DFT results

We ran HSE06@PBE on wurtzite Si<sub>0.5</sub>Ge<sub>0.5</sub> and found that its calculated band gap is 0.97 eV. Experiment gives Si0.5Ge0.5 (alloy, amorphous) an optical gap of 1.45 eV (film, hydrogenated a-Si,Ge:H, about 50 at.% Ge, glow discharge, Tauc plot).
We ran PBEsol on GaN and found that its lattice constant a is 3.181 Å, its lattice constant c is 5.184 Å, its density is 6.120 g/cm³ and its mean distance to the nearest neighbour is 1.945 Å. When GaN (P63mc) is measured, a = 3.19, c = 5.189 Å and the density is 6.15 g/cm³ (298 K).
We ran rVV10 on HfZrMo2N4 [P4/mmm] (on the lattice of HfZrTi2N4) and found that its density of states within about 0.2 eV of the Fermi level is 0.635 states/eV per atom.
When ordered In<sub>0.25</sub>Ga<sub>0.25</sub>Al<sub>0.5</sub>N [I-4] is calculated with PET-OMAD-S (machine-learned potential), the mean lattice thermal conductivity at 300 K is 50.06 W/(m K), the lattice thermal conductivity across the c axis at 300 K is 52.18 W/(m K), the lattice thermal conductivity along the c axis at 300 K is 45.82 W/(m K) and the mean lattice thermal conductivity at 300 K with a single isotope of each element is 51.11 W/(m K).
We ran PBEsol on LiF (+1% isotropic strain within the (111) plane) (remark: doubtful) and found that its mean electron mass is 0.92 m_e.
When AlCuAgTi [P4mm] is calculated with PBEsol, the resistivity times mean free path, ρλ (mean over directions) is 9.874 10⁻¹⁶ Ω m², the resistivity times mean free path, ρλ (in the basal plane) is 9.869 10⁻¹⁶ Ω m², the resistivity times mean free path, ρλ (along c) is 9.884 10⁻¹⁶ Ω m², the Poisson's ratio (Hill average) is 0.323, the longitudinal speed of sound in a polycrystal is 5.362 km/s and the transverse speed of sound in a polycrystal is 2.741 km/s.
When rutile-type OsO<sub>2</sub> (at p = 7.5 GPa) is calculated with PET-OMAD-S (machine-learned potential), the shear modulus (Hill average) is 72.87 GPa, the Young's modulus (Hill average) is 203.0 GPa, the elastic constant C11 is 325.6 GPa, the elastic constant C12 is 314.1 GPa, the elastic constant C13 is 240.6 GPa and the elastic constant C33 is 673.7 GPa.
When LiAgGe [P63/mmc] is calculated with PBE+D3(BJ), the energy of formation is -0.20 eV/atom.
We ran PBEsol on TaSiC2 [P-4m2] and found that its density of states within about 0.2 eV of the Fermi level is 0.240 states/eV per atom, its shear modulus (Hill average) is 79.33 GPa, its Young's modulus (Hill average) is 212.2 GPa, its elastic constant C11 is 396.0 GPa, its elastic constant C12 is 96.31 GPa and its elastic constant C13 is 159.3 GPa.
When ordered Sc<sub>0.5</sub>Al<sub>0.5</sub>N [P4/nmm] is calculated with r2SCAN, the energy of formation is -1.75 eV/atom.
When AuCu3-type Pd<sub>3</sub>Lu is calculated with PBEsol, the density is 12.66 g/cm³, the mean distance to the nearest neighbour is 2.841 Å, the lattice constant a is 4.018 Å and the mean distance from the Pd site to its 12 nearest neighbours is 2.841 Å. When it is measured, a = 4.036 Å (diffraction).
We ran PET-OMAD-S (machine-learned potential) on hcp Sr [P6<sub>3</sub>/mmc] (remark: without LO-TO splitting) and found that its top optical phonon is 97 cm-1.
When rhombohedral Al<sub>4</sub>C<sub>3</sub> (under uniaxial strain of +2.25% in the [0001] direction) is calculated with PBEsol, the mean transverse strain is -0.251 %.
When MgO (+1.6% [001] uniaxial strain, lateral dimensions fixed) is calculated with HSE06@PBE, the calculated smallest direct gap is 6.319 eV. Experiment gives unstrained MgO (Fm-3m) a band gap of 7.8 eV.
When ordered In<sub>0.75</sub>Ga<sub>0.25</sub>P [P-43m] is calculated with PBEsol, the shear modulus (Hill average) is 36.21 GPa, the Young's modulus (Hill average) is 92.75 GPa, the highest zone-centre vibration of the computed cell is 327.1 cm⁻¹, the energy of mixing from InP and GaP in the F-43m structure is 16.01 meV/atom, the Poisson's ratio (Hill average) is 0.281 and the Vickers hardness (empirical estimate) is 5.467 GPa.
When Al<sub>5</sub>Ni [P4/mmm] is calculated with EAM (force field), the shear modulus (Hill average) is 30.77 GPa, the Young's modulus (Hill average) is 81.88 GPa, the elastic constant C11 is 134.2 GPa, the elastic constant C12 is 56.69 GPa, the elastic constant C13 is 65.23 GPa and the elastic constant C33 is 92.47 GPa.